{"formula": "cubic neodymium manganite", "sg": "Pm3̄m, no. 221", "xc": "GGA-PBEsol", "remark": "not the ground state", "magnetic moment per atom [μ_B/atom]": 1.3}
{"formula": "cubic NbNi₃", "sg": "Pm3̄m, no. 221", "case": "at 7.5 GPa", "xc": "GGA-PBE", "magnetic moment per atom [μ_B/atom]": 0.2}
{"formula": "monoclinic NiPt", "sg": "P2, no. 3", "case": "+0.8% uniaxial strain along [001]", "xc": "GGA-PBE", "magnetic moment per atom [μ_B/atom]": 0.5, "experiment": "unstrained Ni0.5Pt0.5 (alloy, Fm-3m): saturation moment per atom = 0.22 μB (average moment per atom)"}
{"formula": "orthorhombic LuRhCo", "sg": "Imma, no. 74", "case": "+1.5% biaxial strain in the (001) plane", "xc": "GGA-PBEsol", "magnetic moment per atom [μ_B/atom]": 0.3}